1. CsCl-type ruthenium monosilicide (space group #221), -3.6% [111] uniaxial strain: r²SCAN density of states within about 0.2 eV of the Fermi level 0.085 states/eV per atom, energy relative to the unstrained cell 13.53 meV/atom, uniaxial stress, positive in tension -10.44 GPa
2. molybdenum monocarbide (MoC) (space group #63): LDA density of states within about 0.2 eV of the Fermi level 0.478 states/eV per atom, mean Fermi velocity 5.963 10⁵ m/s
3. RbIn2TlSe4 (space group P-6m2), +1% biaxial strain in the (10-10) plane: GGA-PBEsol energy relative to the unstrained cell 1.187 meV/atom, mean in-plane stress, positive in tension 0.692 GPa
4. Rh1 Ta1 (space group #123), at the lattice parameters of VRh: r2SCAN+SOC density of states within about 0.2 eV of the Fermi level 0.593 states/eV per atom
5. Ni2 Sb1 Sn1 (space group #166): MS-PBEl formation energy 0.02 eV/atom
6. Pt2 Sr1 (space group #227): PET-MAD-S 1.6 (machine-learned potential) volume 20.0 Å³/atom
7. zinc indium selenide (ZnIn<sub>2</sub>Se<sub>4</sub>) (space group #160): rVV10 shear modulus (Hill average) 13.85 GPa, Young's modulus (Hill average) 37.23 GPa, elastic constant C11 73.13 GPa, elastic constant C12 35.04 GPa, elastic constant C13 21.87 GPa, elastic constant C33 59.47 GPa
8. Al1 Au2 Y2 (space group #65): HSE06 volume 22.5 Å³/atom
9. NbPd (space group P4/nmm): GGA-PBEsol volume 16.1 Å³/atom
10. In2 N4 Sc1 Y1 (space group #99): vdW-DF3-opt1 mean electron effective mass 0.30 m_e
11. ordered Al<sub>0.2</sub>Ga<sub>0.8</sub>P<sub>0.2</sub>As<sub>0.8</sub> (space group #160), at 2 gigapascals: GFN1-xTB (tight binding) volume 22.5 Å³/atom
12. Ga2 Hf1 Mg1 O6 (space group #146): GGA-PBEsol (remark: without LO-TO splitting) highest zone-center phonon frequency 671 cm-1
13. magnesium scandium selenide (MgSc<sub>2</sub>Se<sub>4</sub>) (space group #121): r2SCAN+D3(BJ)-ATM mean electron effective mass 1.31 m_e
14. Ir1 Pt2 Zn1 (space group #65): vdW-DF2 calculated band gap 0.00 eV
15. N5 Nb4 (space group #87), +0.75% [100] uniaxial strain: r²SCAN (remark: without LO-TO splitting) highest zone-center phonon frequency 655 cm-1
16. HfZr2S3Se3 (space group P3m1), on the lattice of TiZr2S3Se3: MN12-SX calculated band gap 1.29 eV
17. ordered Al<sub>0.25</sub>In<sub>0.75</sub>P<sub>0.75</sub>Sb<sub>0.25</sub> (space group #6): PET-MAD-S 1.6 (machine-learned potential) volume 26.3 Å³/atom
18. GeSi3 (space group Pmmn), -1.5% biaxial strain in the (001) plane: MACE-MPA-0 (machine-learned potential) energy relative to the unstrained cell 3.602 meV/atom, mean in-plane stress, positive in tension -1.853 GPa
19. Bi1 La1 O6 Ti1 (space group #149): HSE06 (remark: doubtful) hole mass (harmonic mean over directions) 2.076 m_e
20. cadmium hafnate (CdHfO<sub>3</sub>) (space group #161): r²SCAN highest zone-centre vibration of the computed cell 772.3 cm⁻¹
21. InAl2GaAsP3 (space group Pm): r²SCAN density 3.785 g/cm³, mean distance to the nearest neighbour 2.399 Å, lattice constant a 6.884 Å, lattice constant b 3.980 Å, lattice constant c 6.908 Å, β of the conventional cell 109.6 °
22. Ge3 O2 Se4 (space group #1), biaxially strained by +2.4% in the (010) plane: LDA energy relative to the unstrained cell 5.723 meV/atom, mean in-plane stress, positive in tension 1.688 GPa
23. Al1 Au1 Cu1 Zr1 (space group #216): r²SCAN (remark: without LO-TO splitting) highest zone-center phonon frequency 227 cm-1
24. ZrHfN2 (space group P-6m2): r²SCAN (remark: doubtful) mean Fermi velocity 4.810 10⁵ m/s
25. Ca1 O6 Si1 Te1 (space group #188), +1.5% [0001] uniaxial strain: HLE16 calculated smallest direct gap 3.908 eV
26. Ba1 Ca1 F6 Hg1 (space group #44): r²SCAN (remark: without LO-TO splitting) highest zone-center phonon frequency 361 cm-1
27. Ag2 Mg1 Te2 (space group #164): r²SCAN calculated smallest direct gap 1.138 eV
28. Hf2WPd (space group P4/mmm), +4.5% uniaxial strain along [110]: r²SCAN lattice constant a 3.369 Å, lattice constant c 6.516 Å, density 14.56 g/cm³, mean distance to the nearest neighbour 2.815 Å, shortest distance from Hf to its first shell of neighbours 2.802 Å, longest distance from Hf to its first shell of neighbours 3.369 Å
29. Cs1 Li1 Mg1 S2 (space group #12): MACE-MPA-0 (machine-learned potential) volume 26.3 Å³/atom
30. CaF2 (space group Fm-3m): HSE06 calculated band gap 9.34 eV; vs measured: band gap = 12.0 eV
31. Al3 Ga1 N3 P1 (space group #38): GGA-PBEsol bulk modulus 150 GPa
32. 2H-tungsten diselenide (space group #194), [11-20]–[0001] shear strain: +4.5%: LDA energy relative to the unstrained cell 2.477 meV/atom, shear stress 0.863 GPa